SrBi₂O₆ in P-31m, 2.5 GPa by r²SCAN => volume per atom 15.6 Å3/atom [lab value: SrBi2O6 (P-31m) at ambient pressure: volume = 15.77 Å³/atom (diffraction)]
Mn₂Co₂₁B₆ in Fm-3m, (001) biaxial strain, ε = +1.5% by r²SCAN (remark: doubtful) => volume per atom 9.9 Å3/atom
C₈H₆I₄ in P-1, 4.5 GPa by rVV10 => volume per atom 13.8 Å3/atom
Ge₂Ga₂Te₅ in P-3m1, (0001) biaxial strain, ε = -1% by r2SCAN+rVV10 => volume per atom 26.6 Å3/atom